First-principles data

At the SCAN level, tetragonal SnPbGe₂ (space group P-4m2) (+1.5% uniaxial strain along [100]) shows a calculated band gap of 0.00 eV.
At the DFT-PBEsol level, LiF (space group Fm-3m) (remark: without LO-TO splitting) shows a top optical phonon of 306 cm⁻¹. In experiments on it, the highest zone-centre phonon is 305.2 cm⁻¹.
At the DFT (r2SCAN) level, La2FeAlO6 (space group P4/mmm) (remark: doubtful) shows a volume of 11.4 Å³ per atom.
At the optB88-vdW level, trigonal ZrS₂ (space group P-3m1) shows a lowest optical phonon at the zone centre (negative if imaginary) of 145.5 cm⁻¹.
According to PBE+D3(BJ), rhombohedral TlInS₃ (space group R3m) (+2% biaxial strain in the (0001) plane, other dimensions held) has a calculated band gap of 0.00 eV.
At the DFT-PBEsol level, NiFe (space group Pm-3m) shows a net moment of 1.69 μB per atom. Measurements on NiFe (alloy, Fm-3m) find a saturation moment per atom of 1.64 μB (magnetic induction).
According to BLYP, trigonal Cu₂InGaO₄ (space group P-3m1) has a volume of 13.5 Å³ per atom.
According to DFT-PBE, Ag3Cu3Sn2 (space group Pm) has a lattice constant a of 4.944 Å, a lattice constant b of 4.498 Å, a lattice constant c of 6.180 Å, a density of 9.085 g/cm³, a mean distance to the nearest neighbour of 2.733 Å and a β of the conventional cell of 91.44 °.